Computed values

At the LDA level, a neutral Cu interstitial in Sn3SiGe4 (P-43m) (32-atom cell) shows a density of states within about 0.4 eV of the Fermi energy of 0.155 states/eV per atom.
At the PBE level, Pt_{Pd} in face-centered cubic Pd (1 out of 27) (remark: doubtful) shows a density of states within about 0.4 eV of the Fermi energy of 1.641 states/eV per atom.
At the PBEsol level, P_{Ge} (site 2 of 3) in ordered Sn0.5Ge0.5 (P3m1) (1 out of 12) shows a density of states within about 0.4 eV of the Fermi energy of 0.208 states/eV per atom.
At the GFN1-xTB (tight binding) level, C_{Si}⁰ (site 1 of 2) in Ge5Si2C (P3m1) (simulation box of 32 atoms) shows a density of states within about 0.4 eV of the Fermi energy of 0.161 states/eV per atom.
According to revPBE, B substituting for C in Si3C (C2/m) (12.5% B) has a density of states within about 0.4 eV of the Fermi energy of 0.096 states/eV per atom.
As measured, NaFe4Sb12 (Im-3) has an ordered moment of 0.25 μB (for Fe). At the r2SCAN level, NaFe4Sb12 (Im-3) shows a density of states within about 0.4 eV of the Fermi energy of 0.379 states/eV per atom, a spin polarization near the Fermi level of -74.14 % and a maximum atom-resolved spin moment of 1.117 μB.
At the rev-vdW-DF2 level, In_{Zn} in Li2ZnGe (F-43m) (1 out of 8) (remark: doubtful) shows a density of states within about 0.4 eV of the Fermi energy of 0.159 states/eV per atom.
At the PBE+D3(BJ) level, a neutral S vacancy (site 2 of 3) in Ta2PdS6 (C2/m) (27-atom cell) shows a density of states within about 0.4 eV of the Fermi energy of 0.260 states/eV per atom.
According to LAK, Ag3In2Sn (P4/mmm) has a density of states within about 0.4 eV of the Fermi energy of 0.336 states/eV per atom.
At the PBEsol+D3(BJ) level, In_{Ge} (next to 1 Ge and 3 Sn) in SnGeSi (P3m1) (1 out of 8) shows a density of states within about 0.4 eV of the Fermi energy of 0.119 states/eV per atom.
According to r2SCAN, Cd_{Ca} in Ca2Cu6P5 (Fmmm) (1 out of 4) has a density of states within about 0.4 eV of the Fermi energy of 0.233 states/eV per atom.
According to rSCAN, Vac_{Ru}⁰ in RuNi (R-3m) (simulation box of 32 atoms) has a density of states within about 0.4 eV of the Fermi energy of 1.394 states/eV per atom.
At the LDA level, a neutral Sn vacancy in TaSnSe4 (P2/m) (24-atom cell) shows a density of states within about 0.4 eV of the Fermi energy of 0.399 states/eV per atom.
According to r2SCAN+rVV10, PtSSe (P21/m) has a density of states within about 0.4 eV of the Fermi energy of 0.155 states/eV per atom.
At the AM05 level, Mg_{Zn} (next to 9 Al and 3 Zn) in Zn3Al5 (P2/m) (16.7% Mg-doped) shows a density of states within about 0.4 eV of the Fermi energy of 0.344 states/eV per atom.
At the r2SCAN level, Vac_{Fe}⁰ in α-Fe (simulation box of 32 atoms) shows a density of states within about 0.4 eV of the Fermi energy of 0.753 states/eV per atom, a spin polarization near the Fermi level of -63.15 %, a net spin magnetization integrated over the cell of 82.91 μB and a maximum atom-resolved spin moment of 2.884 μB.
According to PBE, N_{i}⁰ in orthorhombic W2C (simulation box of 24 atoms) has a density of states within about 0.4 eV of the Fermi energy of 0.508 states/eV per atom.
At the PBE level, Si_{Al} in Al (Fm-3m) (1 out of 27) shows a density of states within about 0.4 eV of the Fermi energy of 0.427 states/eV per atom.
At the GFN1-xTB (tight binding) level, Vac_{Mo}⁰ (site 1 of 2) in NbWMo2S8 (P3m1) (simulation box of 36 atoms) shows a density of states within about 0.4 eV of the Fermi energy of 0.483 states/eV per atom.
According to r2SCAN, Vac_{N}⁰ (site 5 of 6) in W2MoN3 (P3m1) (simulation box of 48 atoms) has a density of states within about 0.4 eV of the Fermi energy of 0.660 states/eV per atom.
According to r2SCAN, Zn substituting for Ge (site 1 of 2) in Ag5CuGe2 (Pmm2) (25% Zn) has a density of states within about 0.4 eV of the Fermi energy of 0.281 states/eV per atom.
According to LDA, Sn3Si5 (R3m) (under +1.6% of biaxial strain in the (0001) plane) has a density of states within about 0.4 eV of the Fermi energy of 0.070 states/eV per atom.
At the PBEsol level, P substituting for S in NbSSe (R3m) (8.33% P) shows a density of states within about 0.4 eV of the Fermi energy of 0.566 states/eV per atom.
According to WC, Hg_{Au} in Li2AuCd (Fm-3m) (12.5% Hg-doped) has a density of states within about 0.4 eV of the Fermi energy of 0.286 states/eV per atom.
According to r2SCAN, CuIn5Se8 (I-4m2) has a density of states within about 0.4 eV of the Fermi energy of 0.277 states/eV per atom.
At the revPBE level, Zr_{Co}⁰ in Co2ZrSi2 (I4/mmm) (simulation box of 25 atoms) shows a density of states within about 0.4 eV of the Fermi energy of 0.544 states/eV per atom.
At the PBE level, Pb_{Bi} in Bi-I (3.12% Pb-doped) (remark: doubtful) shows a density of states within about 0.4 eV of the Fermi energy of 0.258 states/eV per atom.
According to revPBE, Ge_{Si} in fluorite-type CoSi2 (Fm-3m) (6.25% Ge-doped) has a density of states within about 0.4 eV of the Fermi energy of 0.356 states/eV per atom.
At the r2SCAN level, HfZrC2 (R-3m) shows a density of states within about 0.4 eV of the Fermi energy of 0.139 states/eV per atom.
At the AM05 level, W_{Hf}⁰ in ordered Hf0.5Ti0.5W2 (F-43m) (simulation box of 24 atoms) shows a density of states within about 0.4 eV of the Fermi energy of 0.528 states/eV per atom.
According to r2SCAN, HfZr4CN4 (R3m) has a density of states within about 0.4 eV of the Fermi energy of 0.289 states/eV per atom.
At the PBEsol level, AlB2-type TiB2 (P6/mmm) shows a density of states within about 0.4 eV of the Fermi energy of 0.129 states/eV per atom, a direction-averaged ωp of 3.611 eV, an in-plane Drude plasma frequency of 3.695 eV, a free-carrier plasma energy in the c direction of 3.438 eV, a direction-averaged ρλ of 22.39 10⁻¹⁶ Ω m² and a ρλ perpendicular to the c-axis of 20.79 10⁻¹⁶ Ω m².